zincblende CdTe / PET-OMAD-S (machine-learned potential) / volume per atom: 34.3 A^3/atom [lab value: volume = 34.01 Å³/atom (diffraction)]
purple plague (Al₂Au), at 2.5 GPa / PBEsol / cell length a: 5.962 Å / ρ_calc: 7.866 g/cm³ / average nearest-neighbor distance: 2.581 Å / shortest bond length from Au to its first coordination sphere: 2.581 Å / distance from Au to its farthest first-shell neighbor: 2.581 Å / volumetric strain: -2.059 % [lab value: Al2Au (C1, Fm-3m) at ambient pressure: density = 7.5 g/cm³; Al2Au (CaF2 type, Fm-3m) at ambient pressure: a = 5.999 Å]
trigonal ordered Ga₀.₅Al₀.₅As [P3m1], +3.6% uniaxial strain along [0001] / PBE0 / calculated smallest direct gap: 2.030 eV
delafossite GaCuO₂, +2.4% biaxial strain in the (0001) plane, other dimensions held / PET-OMat-S (machine-learned potential) / E_strained − E_unstrained: 11.10 meV/atom / average in-plane stress (tensile positive): 6.224 GPa
orthorhombic ordered Mo₀.₅W₀.₅C [Pmm2], 1 + 1 superlattice / PBE / mean density of states in a window of roughly ±0.4 eV centred on EF: 0.189 states/eV per atom / free-carrier plasma energy averaged over all directions: 3.760 eV / direction-averaged ρλ: 19.76 10⁻¹⁶ Ω m²
TiHfSiGe [Cmm2] / r2SCAN / mean density of states in a window of roughly ±0.2 eV centred on EF: 0.469 states/eV per atom / average vF: 4.009 10⁵ m/s / free-carrier plasma energy averaged over all directions: 4.329 eV / direction-averaged ρλ: 14.98 10⁻¹⁶ Ω m²
B2 PdCu [Pm-3m], +1.5% biaxial strain in the (110) plane / PBEsol / average vF: 3.739 10⁵ m/s / free-carrier plasma energy averaged over all directions: 5.910 eV / direction-averaged ρλ: 8.631 10⁻¹⁶ Ω m² / E_strained − E_unstrained: 5.376 meV/atom / average in-plane stress (tensile positive): 4.217 GPa
cubic Li₃Sb [Fm3̄m], +1.6% uniaxial strain along [110] / PBEsol / G_Hill: 26.87 GPa / VRH Young's modulus: 63.15 GPa / E_strained − E_unstrained: 0.884 meV/atom / axial stress under uniaxial loading (tensile positive): 1.019 GPa / polycrystalline Poisson's ratio ν (Hill average): 0.175